Calculated properties

Within r2SCAN, FeCo$_{3}$Al$_{2}$ [No. 164] is found to have a heat of formation of -0.41 eV per atom.

Within r2SCAN, Lu2Se [P63/mmc] is found to have a heat of formation of -1.18 eV per atom.

Within r2SCAN, rock-salt CaO is found to have a heat of formation of -3.22 eV per atom. Experimentally, CaO (Fm-3m) has a formation enthalpy of -634.9 kJ/mol (cubic, 298 K).

In$_{2}$Si$_{2}$O$_{7}$ [No. 14] was studied in r2SCAN, where its heat of formation equals -2.51 eV per atom.

Within r2SCAN, Ti$_{8}$C$_{5}$ [No. 166] is found to have a heat of formation of -0.85 eV per atom.

thortveitite (Sc$_{2}$Si$_{2}$O$_{7}$) was studied in r2SCAN, where its heat of formation equals -3.44 eV per atom.

BaCu2O2 [I41/amd] was studied in r2SCAN, where its heat of formation equals -1.50 eV per atom.

Within r2SCAN, IrPd$_{2}$ [No. 63] is found to have a heat of formation of 0.15 eV per atom.

ScTa$_{2}$C$_{3}$ [No. 71] was studied in r2SCAN, where its heat of formation equals -0.82 eV per atom.

Within r2SCAN, Ti$_{2}$C [No. 62] is found to have a heat of formation of -0.73 eV per atom.

Within r2SCAN, CrB-type YSi [No. 63] is found to have a heat of formation of -0.90 eV per atom. When it is measured, the formation enthalpy is -135 kJ/mol (298 K).

Within r2SCAN, B27-TiB is found to have a heat of formation of -0.89 eV per atom. As measured, it has a formation enthalpy of -160.2 kJ/mol, or -0.8302 eV/atom (orthorhombic, 298 K).

Within r²SCAN+rVV10, Ca$_{3}$AsI$_{3}$ [No. 214] is found to have a heat of formation of -1.76 eV per atom.

Ca$_{3}$LaAu$_{2}$ [No. 11] was studied in r2SCAN, where its heat of formation equals -0.62 eV per atom.

Hf$_{3}$Co$_{2}$Zn$_{3}$ [No. 189] was studied in r2SCAN, where its heat of formation equals -0.27 eV per atom.

Y$_{2}$Zn$_{2}$Te [No. 187] was studied in r2SCAN, where its heat of formation equals -0.90 eV per atom.

Ge$_{8}$Te$_{7}$Se [No. 160] was studied in r²SCAN+rVV10, where its heat of formation equals -0.05 eV per atom.

Within r2SCAN, L12 ScGa3 [Pm-3m] is found to have a heat of formation of -0.51 eV per atom.

Within r2SCAN, Aurivillius-phase SrBi$_{2}$Nb$_{2}$O$_{9}$ [No. 36] is found to have a heat of formation of -2.50 eV per atom.

Pd3Te2 [Cmcm] was studied in r²SCAN+rVV10, where its heat of formation equals -0.34 eV per atom.

TiGe [No. 62] was studied in r2SCAN, where its heat of formation equals -0.63 eV per atom.

Within r2SCAN, HfSn [No. 198] is found to have a heat of formation of -0.29 eV per atom.

Within r2SCAN, L10 CuAu is found to have a heat of formation of -0.06 eV per atom. Measurements on CuAu (P4/mmm) find a formation enthalpy of -0.0932 eV per atom (at 320 K, by liquid tin solution calorimetry).

Within r2SCAN, trigonal V$_{6}$C$_{5}$ is found to have a heat of formation of -0.66 eV per atom.